Compound & Space group & Theory & Result & lab value \\
\hline
cubic HfO2 & Fm-3m & r²SCAN & GH 122.9 GPa; modulus of elasticity (Hill average) 320.2 GPa; C11 599.1 GPa; C12 106.9 GPa; C44 74.10 GPa & HfO2 (P21/c): shear modulus 109.2 GPa (powder, sonic resonance at room temperature); HfO2 (monoclinic, P21/c): Young's modulus 246 GPa (ceramic, 298 K) \\
L12 NbRu3 & Pm-3m & MACE-MPA-0 (machine-learned potential) & bulk modulus 248 GPa & - \\
ordered Ta0.5Nb0.5 & P4/mmm & PBEsol & cell volume per atom 18 Å^3/atom & - \\
YFeTl5 & I4/mmm & PBEsol & density of states within about 0.4 eV of the Fermi energy 0.570 states/eV per atom; GH 26.25 GPa; modulus of elasticity (Hill average) 68.72 GPa; Γ-point frequency of the computational cell's topmost phonon branch 169.7 cm^-1; max. atomic spin moment ms 2.342 μ_B; polycrystalline Poisson's ratio ν (Hill average) 0.309 & - \\